{"formula": "Li2O", "sg": "P42/mnm", "xc": "DD-PBE0", "calculated band gap E_g [eV]": 6.60, "measured": "Li2O (Fm-3m): band gap = 8.0 eV"}
{"formula": "Sr2HfSnO6", "sg": "P4/mmm, #123", "xc": "PBEsol", "E_form [eV per atom]": -2.90}
{"formula": "Co12PdRu3", "sg": "P-6m2, #187", "xc": "MACE-MPA-0 (machine-learned potential)", "bulk modulus B_0 [GPa]": 199}
{"formula": "TaWSSe3", "sg": "P-3m1, #164", "case": "under 8 GPa", "xc": "r²SCAN+rVV10", "V/N [Å3/atom]": 18.6}
{"formula": "CeNI", "case": "freestanding sheet", "xc": "HSE06", "calculated band gap E_g [eV]": 2.38}
{"formula": "CaPb2Te3", "sg": "Immm, #71", "xc": "r2SCAN", "E_form [eV per atom]": -0.97}
{"formula": "CO2", "sg": "R-3c, #167", "case": "under 4 GPa", "xc": "PET-OMAD-S+D3(BJ) (machine-learned potential)", "V/N [Å3/atom]": 11.3, "measured": "CO2 (Pa-3) at ambient pressure: volume = 14.82 Å³/atom (150 K, diffraction)"}
{"formula": "C6H6IP", "sg": "P21/m, #11", "case": "under uniaxial strain of -2.4% in the [010] direction", "xc": "HSE06+D3", "calculated smallest direct gap [eV]": 3.898}
{"formula": "Mg2GeSiP4", "sg": "I-4, #82", "xc": "HSE06", "calculated band gap E_g [eV]": 2.12}
{"formula": "Hf4SnS6Se4", "sg": "P3m1, #156", "case": "under 0.5 GPa", "xc": "r²SCAN+D3(BJ)", "direction-averaged hole mass m_h (harmonic mean) [m_0]": 0.348}
{"formula": "Cr2Ir3Cu", "sg": "P4/mmm, #123", "xc": "SevenNet-0 (machine-learned potential)", "E_form [eV per atom]": -0.12}
{"formula": "MgSc2S4", "sg": "R-3m, #166", "case": "+1.8% [11-20]/[1-100] shear strain", "xc": "r²SCAN+D3(BJ)", "direction-averaged hole mass m_h (harmonic mean) [m_0]": 1.720, "strain energy per atom [meV per atom]": 0.412, "shear stress component [GPa]": 0.314}